{"compound": "BrClSr", "space_group": "P4/nmm", "method": "HSE06 hybrid DFT", "theoretical energy gap [eV]": 5.40}
{"compound": "CdS2Zn", "space_group": "P-4m2", "system": "[001] axis strained uniaxially by -0.8%", "method": "PBEsol on HSE06 bands with spin–orbit coupling", "mean mobility of electrons over crystal directions at 300 K [cm²/Vs]": 408.8, "longitudinal electron mobility (parallel to stress, 300 K) [cm²/Vs]": 410.1, "electron mobility μ_e at 300 K averaged over directions normal to the stress axis [cm²/Vs]": 408.1, "μ_h (300 K, directional average) [cm²/Vs]": 41.32, "hole mobility along the stress direction at 300 K [cm²/Vs]": 38.73, "average hole mobility perpendicular to the stress at 300 K [cm²/Vs]": 42.62}
{"compound": "Ba2AgSb", "space_group": "R3m", "method": "DFT (PBEsol)", "compression modulus [GPa]": 20}
{"compound": "NbP2", "space_group": "C2/m", "method": "SG4", "formation energy per atom [eV atom⁻¹]": -0.83}
{"compound": "Al6NbPt4Ta", "space_group": "I4/mmm", "method": "DFT (PBEsol)", "compression modulus [GPa]": 168}
{"compound": "MoW3", "space_group": "P4/mmm", "method": "r2SCAN meta-GGA", "ρ_ab (phonon-limited, 300 K) [μΩ-cm]": 5.873, "phonon-limited electrical resistivity ρ_c at 300 K [μΩ-cm]": 5.899, "total EPC strength λ": 0.279, "average distance an electron travels between collisions at 300 K [nm]": 16.67}
{"compound": "Cs2K2SSe", "space_group": "R3m", "method": "r2SCAN meta-GGA", "mean high-frequency relative permittivity": 3.158, "orientationally averaged refractive index in the long-wavelength limit": 1.777, "birefringence n_∥ − n_⊥ relative to the optic axis": 0.000}
{"compound": "AlBaN3Si", "space_group": "P21", "method": "optB88-vdW", "remark": "doubtful: it includes the strain energy of another functional's geometry", "formation energy per atom [eV atom⁻¹]": -1.43}
{"compound": "N2TiV2Zr", "space_group": "Pm", "method": "HSE06 hybrid DFT", "theoretical energy gap [eV]": 0.00}
{"compound": "Bi4S3SeTe2", "space_group": "Pm", "method": "HSE06+D3(BJ)", "volume [Å3/atom]": 27.6}
{"compound": "Se3Ti2", "space_group": "R-3c", "method": "LAK", "theoretical energy gap [eV]": 0.00}
{"compound": "Al2BaO7Sb2", "space_group": "R32", "system": "+2.4% [11-20] uniaxial strain, lateral dimensions fixed", "method": "DFT (PBEsol)", "wavenumber of the lowest-lying optical phonon at the Brillouin zone centre (negative if imaginary) [cm^-1]": 41.71, "mean high-frequency relative permittivity": 3.476, "orientationally averaged refractive index in the long-wavelength limit": 1.864}
{"compound": "As2SSe2", "space_group": "R-3m", "method": "DFT-LDA", "volume [Å3/atom]": 20.9}
{"compound": "Cr5Ga2Zr", "space_group": "P-4m2", "method": "MACE-MPA-0 (machine-learned potential)", "G_H [GPa]": 88.72, "isotropic Young's modulus in the Voigt–Reuss–Hill (VRH) scheme [GPa]": 226.5, "elastic stiffness coefficient c11 [GPa]": 316.8, "elastic stiffness coefficient c12 [GPa]": 65.61, "elastic stiffness coefficient c13 [GPa]": 119.1, "elastic stiffness coefficient c33 [GPa]": 280.3}
{"compound": "Nb3In", "space_group": "Pm-3n", "method": "MS0", "volume [Å3/atom]": 18.5, "lab value": "volume 18.64 Å³/atom (diffraction)"}
{"compound": "AgAl2LiSe4", "space_group": "I-4", "method": "DFT (PBEsol)", "wavenumber of the lowest-lying optical phonon at the Brillouin zone centre (negative if imaginary) [cm^-1]": 44.19, "mean high-frequency relative permittivity": 6.127, "orientationally averaged refractive index in the long-wavelength limit": 2.475, "birefringence n_∥ − n_⊥ relative to the optic axis": -0.016}
{"compound": "GeSi6C", "space_group": "P3m1", "method": "PET-OMAD-S (machine-learned potential)", "formation energy per atom [eV atom⁻¹]": 0.22}
{"compound": "GeIr2Zn", "space_group": "Fm-3m", "system": "lattice fixed to that of Ni2ZnGe", "method": "r2SCAN meta-GGA", "DOS within ~0.2 eV of E_F [states/eV per atom]": 0.340, "⟨v_F⟩ [10⁵ m/s]": 4.399, "intraband plasma frequency ω_p (isotropic average) [eV]": 5.637, "bulk resistivity × MFP, directional mean [10⁻¹⁶ Ω m²]": 14.81}
{"compound": "scheelite-type O4VY", "method": "r2SCAN meta-GGA", "density [g/cm3]": 4.781, "mean NN distance [Å]": 1.827, "unit cell dimension a [Å]": 5.028, "cell length c [Å]": 11.20, "d_min(V–any atom) [Å]": 1.722, "lab value": "a = 5.04, c = 11.24 Å (powder, X-ray diffraction); O4VY (I41/amd): density 4.22 g/cm³ (298 K)"}
{"compound": "MgFePt2", "space_group": "P4/mmm", "system": "+1% biaxial strain in the (001) plane, other dimensions held", "method": "r2SCAN meta-GGA", "DOS within ~0.2 eV of E_F [states/eV per atom]": 0.500, "⟨v_F⟩ [10⁵ m/s]": 4.972, "spin polarization near the Fermi level [%]": -60.19, "maximum atom-resolved spin moment [Bohr magnetons]": 3.432, "strain energy per atom [meV per atom]": 3.340, "mean in-plane normal stress in the tension-positive convention [GPa]": 3.501}
{"compound": "Cd2Sn2As2BiSb", "space_group": "C2", "system": "at 0.5 GPa", "method": "r2SCAN meta-GGA", "volume [Å3/atom]": 31.8}
{"compound": "tetragonal BaO4W", "method": "DFT-LDA", "volume [Å3/atom]": 15.8}
{"compound": "GaInN2", "space_group": "R-3m", "system": "external pressure of 6 GPa", "method": "HSE06 hybrid DFT", "theoretical energy gap [eV]": 1.88, "lab value": "In0.5Ga0.5N (alloy, wurtzite, P63mc): band gap 1.75 eV (film, 295 K, optical absorption)"}
{"compound": "InSn2Te3", "space_group": "P-3m1", "method": "DFT-LDA", "remark": "doubtful: it includes the strain energy of another functional's geometry", "formation energy per atom [eV atom⁻¹]": -0.27}